Computed values

According to EAM (force field), NiAgCu2 in R-3m has a lowest Γ-point phonon frequency excluding acoustic modes (imaginary reported as negative) of 52.40 cm⁻¹.

According to HSE06@PBE, a two-dimensional (2D) nanosheet of tungsten diselenide (on the lattice of WS2) has a calculated band gap Eg of 1.98 eV.

At the CHGNet 0.3.0 (machine-learned potential) level, Cs2RbInF6 in Fm-3m shows a V/N of 22.4 Å3/atom.

At the r2SCAN+D3(BJ) level, RbMg2AsSe in I-4m2 (remark: doubtful) shows a hole effective mass (harmonic mean over directions) of 0.949 m0.

According to SCC-DFTB (tight binding), hexagonal diamond Si in P63/mmc (-0.5% biaxial strain in the (10-10) plane) has a calculated band gap Eg of 1.32 eV. Experiment gives unstrained Si (4-layer polytype, P63/mmc) a band gap of 1.2 eV (optical transmission).

At the MACE-MPA-0 (machine-learned potential) level, LuYTa2O8 in C2 (on the lattice of ScYTa2O8) shows a lowest Γ-point phonon frequency excluding acoustic modes (imaginary reported as negative) of 107.2 cm⁻¹.

At the MACE-MPA-0 (machine-learned potential) level, B2 PdAl in Pm-3m (-0.5% biaxial strain in the (110) plane) shows a lowest Γ-point phonon frequency excluding acoustic modes (imaginary reported as negative) of 208.2 cm⁻¹.

According to DFT (r2SCAN), ruthenium (remark: doubtful) has a N(EF) of 0.772 states/eV per atom.

At the DFT (PBEsol) level, TaSbO5 in Cmmm (at 20 GPa) shows a calculated min. direct gap of 1.036 eV.

According to GW (G0W0 from PBE), ordered Sn0.5Si0.5O2 in F-43m has a calculated min. direct gap of 5.893 eV.

At the DFT (PBEsol) level, MnPtNi2 in Pmm2 shows a V/N of 12.3 Å3/atom.

According to DFT (PBE), ordered PbZr0.5Ti0.5O3 in I4mm (+1.5% uniaxial strain along [001], other dimensions held) has a calculated min. direct gap of 2.825 eV.

According to PBE+U, Li2Mn5Si4O14 in P1 has a maximum local spin moment of 4.630 μB.

At the r2SCAN+D3(BJ) level, vanadium(III) oxychloride in Pmmn shows a maximum local spin moment of 1.876 μB. When VOCl (Pmmn) is measured, the ordered moment is 1.3 μB (for V, 2 K, neutron powder diffraction).

At the DFT (PBE) level, rock salt aluminum antimonide in Fm-3m (remark: doubtful: it includes the strain energy of another functional's geometry) shows a relative energy vs. the I-4m2 polymorph of -37.72 meV atom⁻¹.

According to DFT (PBEsol), B1 lanthanum antimonide has a theoretical density of 6.440 g/cc, an average nearest-neighbor distance ⟨dNN⟩ of 3.227 Å, a unit-cell parameter a of 6.454 Å and a mean bond length between the Sb site and its 6 nearest neighbours of 3.227 Å. Measurements on it find a = 6.501 Å (diffraction).

At the rev-vdW-DF2 level, Mn2AsCl in P4mm (+2.4% biaxial strain in the (001) plane) shows a magnetization M of 0.00 μ_B/atom.

According to DFT (PBEsol), Ni3CuAl4 in R-3m (+1% biaxial strain in the (0001) plane) has a V/N of 12.2 Å3/atom.

At the DFT (PBEsol) level, V4Zn5 in I4/mmm (+1.6% biaxial strain in the (001) plane) shows an ε⊥ (normal to the (001) plane) of -1.978 %.

At the PET-OMat-S (machine-learned potential) level, BAl3As4 in Amm2 (Amm2 order) shows a V/N of 21.1 Å3/atom.

At the HSE06@PBE level, calcium nitride fluoride in P-3m1 shows a calculated min. direct gap of 2.710 eV.

According to PET-MAD-S 1.6+D3(BJ) (machine-learned potential), Mo2S3Se in P3m1 (+2.4% uniaxial strain along [1-100]) has a V/N of 18.8 Å3/atom.

According to DFT (PBE), ScHf5 in P-62m (at 3 GPa) has a V/N of 21.9 Å3/atom.

At the DFT (PBEsol) level, Mg2HgSeTe2 in I-4m2 (remark: doubtful) shows a ⟨ε∞⟩ of 7.910 and a static refractive index n(0) averaged over directions of 2.812.